Computed values

crystal & symmetry & system & method & remark & result & observed \\
\hline
AlGa₄N₂As₃ (11-20) surface & #160 & 3.7 Å thin film & DFT (PBEsol) & - & ⟨dNN⟩ 2.112 Å; slab thickness between the outermost nuclei 2.931 Å; minimum interatomic distance 1.809 Å & - \\
SbAsAg₂Se₄ & #10 & - & HSE06 hybrid DFT & doubtful: it includes the strain energy of another functional's geometry & E_mix (ref. SbAgSe₂ and AsAgSe₂, both R-3m) 12.93 meV per atom & - \\
In₃CdIr₂Sr₄ & #8 & - & MACE-MPA-0 (machine-learned potential) & - & speed of sound (shear waves, polycrystal) 1.494 km/s; θD from the mean sound velocity 161.4 K & - \\
In₄TeSe₂S & #6 & substitutional Sn on the In site (site 4 of 8), on 1 of 16 sublattice sites & DFT-LDA & doubtful: it includes the strain energy of another functional's geometry & substitution energy E_sub 1.16 eV & - \\
SrGeN₂ (001) surface & #14 & 7.9 Å thin film & r²SCAN+SOC & doubtful: it includes the strain energy of another functional's geometry & surface energy γ 1.28 J/m² & - \\
Bi₂HgSn₂ (001) surface & #2 & 11.5 Å thin film & DFT (PBEsol) & - & N(E) within ~0.2 eV of EF 0.575 states/eV per atom & - \\
ScGeSbTe₄ & #1 & neutral Ge vacancy (site 2 of 2), pure-element reservoirs, 28-atom supercell & DFT-LDA & doubtful: it includes the strain energy of another functional's geometry & defect formation enthalpy ΔHf 0.46 eV & - \\
Sr₂BaO₃ (100) surface & #71 & 9.2 Å thin film & DFT (PBEsol) & - & surface energy γ 1.11 J/m² & - \\
Ni₃Co₃V (10-10) surface & #176 & 11.4 Å thin film & DFT (PBEsol) & - & electron work function 4.75 eV & - \\
Al₃CuY₃Ge₂ & #157 & - & HISS & - & N(E) within ~0.4 eV of EF 0.306 states/eV per atom & - \\
InWO₄ & #14 & - & r2SCAN meta-GGA & - & average volume per atom 12.1 Å³/atom & - \\
InMg₃Sr₈Ba₄ & #107 & - & PET-OMat-S (machine-learned potential) & - & speed of sound (shear waves, polycrystal) 1.600 km/s; θD from the mean sound velocity 145.1 K & - \\
MnMg₂I₆ & #162 & - & PBEsol+SOC & - & net spin moment 0.55 μB per atom & - \\
Ag2PbTe3 & Cm & - & HSE06 hybrid DFT & - & theoretical band gap Eg 0.00 eV & - \\
NbTi₃N & #166 & substitutional W on the Nb site, on 1 of 7 sublattice sites & MS-B86bl & - & N(E) within ~0.4 eV of EF 0.617 states/eV per atom & - \\
FeGdSi & #129 & - & DFT (PBEsol) & - & N(E) within ~0.4 eV of EF 0.925 states/eV per atom; spin polarization near the Fermi level -5.12 %; largest on-site spin moment 7.061 μ_B & - \\
Al₉CoMoNb & #149 & substitutional Ga on the Al site (site 3 of 4), on 1 of 27 sublattice sites & r2SCAN meta-GGA & - & substitution energy E_sub 0.40 eV & - \\
ZnRuBaP (100) surface & #129 & 4.0 Å thin film & BEEF-vdW & doubtful: it includes the strain energy of another functional's geometry & surface energy γ 0.95 J/m² & - \\
Zn₂WTi₅ (100) surface & #139 & 11.3 Å thin film & BLYP & doubtful: it includes the strain energy of another functional's geometry & surface energy γ 1.61 J/m² & - \\
GdKS₂ & #166 & substitutional N on the S site, doped with 12.5% nitrogen & HSE06 hybrid DFT & - & theoretical max. energy gap near EF 2.527 eV; theoretical E_gap (HOMO-LUMO) 0.000 eV; total spin moment per cell 27 μ_B; largest on-site spin moment 6.863 μ_B & GdKS2 (R-3m): band gap = 3.76 eV (doped, band edge in photoluminescence excitation) \\
PtIr₂Sc₄ & #166 & - & r2SCAN meta-GGA & - & N(E) within ~0.4 eV of EF 0.485 states/eV per atom & - \\
MnLi₂TeO₆ & #146 & substitutional P on the O site (site 2 of 2), doped with 8.33% phosphorus & r2SCAN meta-GGA & - & ⟨d⟩ from the doped site to its 4 NNs 2.213 Å; ΔV/V (per-atom volumes) 12.34 % & - \\
Sr3Pd2Ge4 & C2/m & (001) surface, 17.5 Å film & r2SCAN meta-GGA & - & ⟨dNN⟩ 2.730 Å; slab thickness between the outermost nuclei 15.41 Å; minimum interatomic distance 2.383 Å & - \\
BaPt2Zn2 & I4/mmm & - & r²SCAN+SOC & - & N(E) within ~0.4 eV of EF 0.367 states/eV per atom & - \\